Task: estimate the r²SCAN+D3(BJ)-ATM result for rhombohedral perovskite lanthanum aluminate (-3% equibiaxial strain in (0001)).
Answer: volume 10.3 Å³ per atom
In experiments on unstrained LaAlO3 (R-3c), the volume is 11.05 Å³/atom (diffraction).

Task: estimate the HISS+SOC result for RbCsAg3AuSb2 (space group Cm) (remark: doubtful).
Answer: hole mass (harmonic mean over directions) 0.412 m_e

Q: What does GGA-PBEsol give for tetragonal NiIr2Ta (space group P4/mmm)?
A: The lowest optical phonon at the zone centre (negative if imaginary) is 118.2 cm⁻¹.

Task: estimate the GGA-PBEsol result for hexagonal ZnPd2Zr (space group P6_3/mmc).
Answer: bulk modulus 159 GPa

Q: What does GGA-PBEsol give for monoclinic SnPb2MgS4 (space group P2/m)?
A: The formation energy is -0.72 eV per atom.

Q: What does GGA-PBEsol give for monoclinic AlGaIn3P5 (space group Cm) (4 GPa)?
A: The lowest optical phonon at the zone centre (negative if imaginary) is 56.42 cm⁻¹, the mean electronic relative permittivity is 10.10 and the long-wavelength refractive index (mean over directions) is 3.178.

Q: What does PBEsol+D3(BJ)-ATM give for tetragonal magnesium gallium selenide (space group P-42m)?
A: The formation energy is -0.71 eV per atom.

Task: estimate the MACE-MPA-0 (machine-learned potential) result for orthorhombic In3Pd3Pt3ScZr2 (space group Imm2).
Answer: formation energy -0.83 eV per atom

Q: What does r²SCAN give for orthorhombic potassium niobate (ε_biax = +2.4% in the (001) plane, all other strains zero)?
A: The mean distance to the nearest neighbour is 2.077 Å, the shortest distance from K to its first shell of neighbours is 2.749 Å and the longest distance from K to its first shell of neighbours is 2.993 Å.

Q: What does HSE give for cubic ordered Cd0.75Zn0.25O (space group P-43m) (-0.5% equibiaxial strain in (110)) (remark: without LO-TO splitting)?
A: The highest zone-center phonon frequency is 514 cm⁻¹.

Q: What does PBEsol0 give for wurtzite cadmium telluride (+1.5% equibiaxial strain in (11-20))?
A: The calculated band gap is 1.73 eV.
Measurements on CdTe (P63mc) find a band gap of 1.47 eV (film, UV-Vis absorption).

Q: What does WC give for rhombohedral strontium hafnate (space group R-3c)?
A: The calculated smallest direct gap is 4.080 eV.
Experiment gives SrHfO3 (Pnma) a band gap of 6.1 eV (film, spectroscopic ellipsometry).